Calculated properties

[hybrid DFT (HSE06)] TiSnO3 in R-3: theoretical band gap = 2.52 eV; vs measured: band gap 1.82 eV (powder, diffuse reflectance)
[r²SCAN+rVV10] Mo5Se6Cl6 in P31m: volume = 21.6 Å³ per atom
[r²SCAN+U] Ruddlesden–Popper Sr2FeO3F: volume = 14.0 Å³ per atom; vs measured: volume 13.95 Å³/atom (diffraction)
[DFT (r2SCAN)] ScTa4N5 in R-3m: formation energy = -1.53 eV per atom
[PBE0] LiTl2InF6 in Fm-3m: theoretical band gap = 5.96 eV
[DFT (r2SCAN)] YbMgIn in P-62m: bulk modulus = 43 GPa
[r²SCAN+U] CrV2SbO8 in C2/m: volume = 10.3 Å³ per atom
[hybrid DFT (HSE06)] Rb2BaSnTe4 in I-42m: theoretical least direct gap = 1.77 eV
[DFT (r2SCAN)] EuIrSi3 in I4mm: volume = 17.6 Å³ per atom
[r²SCAN+rVV10] Rb2PdSe4S2 in P4_2/m: theoretical band gap = 1.02 eV
[r²SCAN+U] ScNbO4 in Cm: density = 4.05 g/cm³
[DFT (r2SCAN)] K2ZnSiTe4 in I-42m: formation energy = -0.74 eV per atom
[a fit to the RPA's screening (on r²SCAN's bands)] Cs2MgH4 in I4/mmm: inverse range of the screening = 1.19 Å⁻¹
[r²SCAN+rVV10] Ra4Ba4PbGe3 in Pm: magnetic moment = 0.00 μB per atom
[r²SCAN+U, with Eu²⁺ and U = 5 eV] Eu2BiAs in P6_3/mmc: position of the lowest empty 4f level by r2SCAN+U = 9.5 eV, position of the highest filled 4f level by r2SCAN+U = -0.8 eV
[DFT (r2SCAN)] Ta3Ni4Ir3Pt2 in P-1: energy above competing phases = 23 meV/atom